Computed values

Task: estimate the PBE+U result for a neutral Cr vacancy in K3NaCr2O8 (space group P-3m1) (28-atom cell).
Answer: calculated maximum gap around the Fermi energy 1.741 eV and calculated electronic gap between occupied and empty levels 1.741 eV

Q: What does r2SCAN+D3(BJ) give for aluminium nitride (110) (space group F-43m) (7.8 Å film)?
A: The conduction band minimum below the vacuum level is 2.9 eV.
When AlN (wurtzite, P63mc) is measured, the electron affinity is 1.9 eV (298 K).

Q: What does DFT (PBE) give for Zn substituting for Al (site 1 of 2) in ScGaAl2N4 (space group P3m1) (1 in 8)?
A: The calculated maximum gap around the Fermi energy is 2.735 eV and the calculated electronic gap between occupied and empty levels is 0.000 eV.

Q: What does r2SCAN+rVV10 give for a substitutional Sn impurity at the Al site (site 2 of 3) in Ga4Al3As7 (space group R3m) (1 in 9) (remark: doubtful: it includes the strain energy of another functional's geometry)?
A: The ΔE_sub is 2.1 eV.

Q: What does MACE-MPA-0 (machine-learned potential) give for Rh2CdPb3 (space group Fmm2)?
A: The min. optical phonon freq. at Γ (imag. as negative) is 56.39 cm-1.

Task: estimate the DFT (LDA) result for SnSi (space group Cmc2_1).
Answer: Γ-point frequency of the computational cell's topmost phonon branch 356.2 cm-1

Q: What does DFT (r2SCAN) give for GeSi5C5Sn (space group P3m1)?
A: The DOS within ~0.4 eV of E_F is 0.128 states/eV per atom.

Q: What does DFT (PBEsol) give for a substitutional As impurity at the Se site in Sn2S3Se (space group Ima2) (1 in 4) (remark: doubtful)?
A: The ΔE_sub is 1.6 eV.

Q: What does DFT (PBEsol) give for Al3InN4 (space group P-43m)?
A: The isotropic aggregate V_S is 4.608 km/s and the Debye temperature (elastic) is 675.3 K.

Q: What does DFT (PBE) give for manganous ferrite (space group Fd-3m) (remark: doubtful: it includes the strain energy of another functional's geometry)?
A: The formation enthalpy is -1.4 eV atom⁻¹.
As measured, it has a formation enthalpy of -1226 kJ/mol (cubic, 298 K).

Task: estimate the DFT (PBE) result for the (010) surface of PtPdSe4 (space group P21/c) (11.8 Å film) (remark: doubtful: it includes the strain energy of another functional's geometry).
Answer: surface energy γ 0.5 J m⁻²

Q: What does PBE+D3(BJ) give for the (11-20) surface of LiBSe2 (space group P3m1) (8.8 Å film)?
A: The conduction band minimum below the vacuum level is 3.2 eV.

Task: estimate the HSE06@PBE result for the (11-20) surface of BaSrNF (space group R3m) (7.7 Å film).
Answer: calculated bandgap energy 1.5 eV

Task: estimate the DFT (r2SCAN) result for a substitutional Al impurity at the Co site in rutile cobaltous fluoride (under -1.6% of biaxial strain in the (001) plane, 1 in 8).
Answer: net spin magnetic moment per cell 20 μ_B and highest spin magnetic moment among all atomic sites 2.563 μ_B

Task: estimate the BLYP result for lonsdaleite elemental silicon (10-10) (10.0 Å film, hydrogen-capped).
Answer: conduction band minimum below the vacuum level 3.4 eV

Q: What does HSE06@PBE give for GaAl2As3 (100) (space group I-4m2) (10.0 Å film)?
A: The ionisation energy is 5.6 eV.

Q: What does r2SCAN0 give for a substitutional Al impurity at the Si site in SnGe3Si2N8 (space group Imm2) (1 in 4) (remark: doubtful)?
A: The net spin magnetic moment per cell is 0.500 μ_B and the highest spin magnetic moment among all atomic sites is 0.120 μ_B.

Q: What does DFT (PBE) give for BaCd2Sb2 (11-20) (space group P-3m1) (9.7 Å film)?
A: The ionisation energy is 3.8 eV.

Task: estimate the DFT (PBEsol) result for SbTaO4 (space group Pc).
Answer: formation enthalpy -2.3 eV atom⁻¹

Q: What does DFT (LDA) give for BeZnO2 (11-20) (space group P3m1) (4.5 Å film)?
A: The calculated bandgap energy is 3.0 eV.

Q: What does DFT (r2SCAN) give for RuNiGe2 (space group Pmn2_1)?
A: The V/N is 14 Å³ per atom.

Q: What does DFT (PBE) give for a neutral vacancy on the In sublattice (site 1 of 3) in ScIn3O6 (space group R3) (30-atom cell)?
A: The net spin magnetic moment per cell is 2.999 μ_B and the highest spin magnetic moment among all atomic sites is 0.454 μ_B.

Task: estimate the PET-OMAD-S (machine-learned potential) result for ScTaPb2Ge2 (space group C2).
Answer: formation enthalpy 0.0 eV atom⁻¹

Task: estimate the DFT (PBE) result for neutral C on the N site in TiW2CN2 (space group P-6m2) (24-atom cell).
Answer: DOS within ~0.4 eV of E_F 0.298 states/eV per atom

Task: estimate the DFT (PBE) result for a substitutional vanadium impurity at the Mo site in TaMoS4 (space group P-6m2) (under -1.2% of biaxial strain in the (0001) plane, 1 in 4) (remark: doubtful: it includes the strain energy of another functional's geometry).
Answer: ΔE_sub 0.1 eV

Task: estimate the DFT (PBEsol) result for EuCd2As2 (space group P-3m1).
Answer: a 4.418 angstrom, length of lattice vector c 7.084 angstrom, ρ 7.304 g cm⁻³, mean NN distance 2.772 angstrom and shortest interatomic distance 2.699 angstrom
When it is measured, a = 4.441, c = 7.329 Å (trigonal P-3m1, powder XRD).

Task: estimate the PET-OMAD-S (machine-learned potential) result for In2GaSc3N6 (space group P31m).
Answer: V/N 14 Å³ per atom

Q: What does DFT (PBEsol) give for a substitutional Hg impurity at the Ag site in Na3AgO (space group R-3m) (1 in 7)?
A: The ΔE_sub is -0.7 eV.

Task: estimate the DFT (PBE) result for Fe3Co2Ni (space group P4/mmm).
Answer: DOS within ~0.4 eV of E_F 0.984 states/eV per atom, spin polarization around the Fermi energy -69.37 % and highest spin magnetic moment among all atomic sites 2.793 μ_B

Task: estimate the DFT (PBE) result for K4SbP2 (space group Cmcm).
Answer: ρ 2.364 g cm⁻³, mean NN distance 3.045 angstrom, a 5.083 angstrom, b-axis lattice constant 12.00 angstrom, length of lattice vector c 15.67 angstrom and mean nearest-neighbour (NN) separation for antimony 2.516 angstrom

Task: estimate the DFT (LDA) result for α-Ga2O3 (space group R-3c).
Answer: formation enthalpy -2.1 eV atom⁻¹
Experiment gives Ga2O3 (β, monoclinic, C2/m) a formation enthalpy of -1089.1 kJ/mol.

Task: estimate the DFT (PBEsol) result for polar orthorhombic zirconium(IV) oxide (100) (10.5 Å film).
Answer: conduction band minimum below the vacuum level 3.8 eV
When ZrO2 (phase not stated) is measured, the electron affinity is 2.5 eV.